DFT results

Task: estimate the r2SCAN+D3(BJ) result for tetragonal bismuth(III) oxybromide (space group P4/nmm) (+1.5% [100] uniaxial strain) (remark: without LO-TO splitting).
Answer: highest phonon wavenumber at q = 0 (without LO–TO splitting) 469 cm⁻¹

In the lab, AlP (F-43m) shows a smallest direct gap of 3.62 eV (experimental value from Madelung's handbook).
Task: estimate the GW (G0W0@LDA) result for 2H-aluminum monophosphide.
Answer: theoretical min. direct gap 3.234 eV

Task: estimate the EAM (force field) result for TiTa (space group Cmmm) (remark: without LO-TO splitting).
Answer: highest phonon wavenumber at q = 0 (without LO–TO splitting) 243 cm⁻¹

Task: estimate the PBEsol result for GaAlNAs (space group P3m1) (-2.4% biaxial strain in the (0001) plane, other dimensions held).
Answer: average DOS within approximately ±0.2 eV of the Fermi level 0.152 states/eV per atom, E_strain 14.31 meV atom⁻¹ and average in-plane stress (tensile positive) -5.761 GPa